Simulation summary

| formula | space group | theory | formation energy [eV atom⁻¹] | observed |
|---|---|---|---|---|
| K<sub>2</sub>CdSnO<sub>4</sub> | C2, No. 5 | r²SCAN | -1.6 | - |
| CaNb<sub>2</sub>O<sub>6</sub> | Pbcn, No. 60 | HSE | -3.0 | formation enthalpy = -2664 kJ/mol (powder, 298.15 K) |
| FeCo4Al3 | Im-3m | r²SCAN | -0.4 | - |
| anti-CdI2-type Ta<sub>2</sub>C | - | r²SCAN | -0.7 | formation enthalpy = -200 kJ/mol (give or take 0.033, derived from data at 1,740 to 1,900 K, at 298 K, from equilibrium pressures of CO) |
| Ba<sub>3</sub>V<sub>4</sub>O<sub>13</sub> | C2/c, No. 15 | HSE | -2.8 | - |
| Cd4ZnSe5 | I-4 | r2SCAN+rVV10 | -0.7 | - |
| Nb3Ru5B2 | P4/mbm | r²SCAN | -0.5 | - |
| Ba<sub>2</sub>LaO<sub>3</sub> | Immm, No. 71 | r²SCAN | -2.9 | - |
| Ba<sub>5</sub>SiI<sub>4</sub> | I4/m, No. 87 | r²SCAN | -1.4 | - |
| TiTe<sub>5</sub> | Cmcm, No. 63 | vdW-DF3-opt2 | -0.3 | - |
| W<sub>2</sub>AlSi<sub>3</sub> | P4mm, No. 99 | GGA-PBEsol | -0.4 | - |
| Zr<sub>2</sub>Se<sub>2</sub>S | R-3m, No. 166 | r2SCAN+rVV10 | -1.6 | - |
| Li<sub>3</sub>YSb<sub>2</sub> | P-3m1, No. 164 | r²SCAN | -1.0 | - |
| KAg<sub>3</sub>Zn<sub>2</sub> | Cmcm, No. 63 | r²SCAN | -0.1 | - |
| Sn4GeTe4Se | R3m | r2SCAN+rVV10 | -0.3 | - |
| NbVP | Pnma, No. 62 | r²SCAN | -1.0 | - |
| CaGeSe<sub>2</sub> | Pm, No. 6 | r2SCAN+rVV10 | -1.3 | - |
| Mg<sub>2</sub>HgSe<sub>3</sub> | Cc, No. 9 | r²SCAN | -1.1 | - |
| A15 V3Ir | Pm-3n | r²SCAN | -0.6 | - |
| ScInTe<sub>3</sub> | C2/m, No. 12 | r²SCAN | -0.9 | - |
| Ti<sub>8</sub>ON<sub>7</sub> | Fm-3m, No. 225 | r²SCAN | -2.0 | - |
| PrMgPt | P-62m | r²SCAN | -0.9 | - |
| IrF<sub>4</sub> | Fdd2, No. 43 | r²SCAN | -1.6 | - |
| Na<sub>3</sub>HgF<sub>7</sub> | Cm, No. 8 | r²SCAN | -2.1 | - |
| TaO | Pm-3m, No. 221 | r²SCAN | -2.2 | - |
| CuMn<sub>3</sub>Br<sub>8</sub> | C2/m, No. 12 | r2SCAN+U+rVV10 | -1.0 | - |
| Pd<sub>3</sub>Ag<sub>8</sub> | C2/m, No. 12 | r²SCAN | -0.1 | - |
| Ba<sub>8</sub>Zr<sub>3</sub>Sb<sub>4</sub>O<sub>24</sub> | P-3m1, No. 164 | HSE | -2.6 | - |
| Ti<sub>5</sub>VC<sub>3</sub> | C2/m, No. 12 | r²SCAN | -0.7 | - |
| Ca<sub>2</sub>Si<sub>3</sub>O<sub>8</sub> | C2/m, No. 12 | r²SCAN | -3.1 | - |
| La5Ni6 | Cmmm | r²SCAN | -0.3 | - |
| Ca<sub>2</sub>GeO<sub>4</sub> | Cmcm, No. 63 | r2SCAN0 | -2.8 | - |